Calculated properties

When Ag3SO4 (space group P-3m1) is calculated with r2SCAN, the calculated band gap Eg is 2.48 eV.
We ran r2SCAN on Zr7N6 (space group R-3) and found that its calculated band gap Eg is 0.00 eV.
We ran HSE06 on Si₃O₆At (space group C2/m, no. 12) and found that its calculated band gap Eg is 2.22 eV.
We ran r2SCAN on Si₂As₂O₇ (space group Fdd2, no. 43) and found that its calculated band gap Eg is 5.31 eV.
We ran HSE06 on Bi₃Mg₆InAl₂Te₆ (space group P31m, no. 157) and found that its calculated band gap Eg is 0.94 eV.
We ran DD-RSH-CAM with spin-orbit coupling on TlSbO₂ (space group C2/c, no. 15) and found that its calculated band gap Eg is 2.18 eV.
We ran HSE06 on Li₁₆O₇ (space group Fm3̄m, no. 225) and found that its calculated band gap Eg is 2.78 eV.
When cobalt monogermanide (space group P6/mmm, no. 191) is calculated with r2SCAN, the calculated band gap Eg is 0.00 eV. Measurements on CoGe (P213) find a band gap of 0 eV (metallic, no gap).
When Bi₃NbO₇ (space group P2₁, no. 4) is calculated with HSE06, the calculated band gap Eg is 3.49 eV.
We ran r2SCAN on Sc₃Ru₄Sn (space group P4/mmm, no. 123) and found that its calculated band gap Eg is 0.00 eV.
When AgCu₂TaTe₄ (space group P4̄2m, no. 111) is calculated with r2SCAN, the calculated band gap Eg is 1.28 eV.
We ran HSE06 on (OF₂)(PF₅) (space group Pmn2₁, no. 31) and found that its calculated band gap Eg is 5.79 eV.